[PET-MAD-S 1.6 (machine-learned potential)] MgNi2P (Pnma), -0.5% uniaxial strain along [001]: mean atomic volume = 12.5 Å^3/atom
[LAK] SrSnO3 (strontium tin oxide) (#74): mean atomic volume = 13.5 Å^3/atom; vs experiment: SrSnO3 (Pnma): volume = 13.13 Å³/atom (diffraction)
[MACE-MPA-0 (machine-learned potential)] Hf3NbO8 (#25): mean atomic volume = 11.2 Å^3/atom
[rVV10] ordered Sn0.25Ge0.75Te0.25Se0.75 (#6), (001) in-plane biaxial strain of +1.6%: mean atomic volume = 27.9 Å^3/atom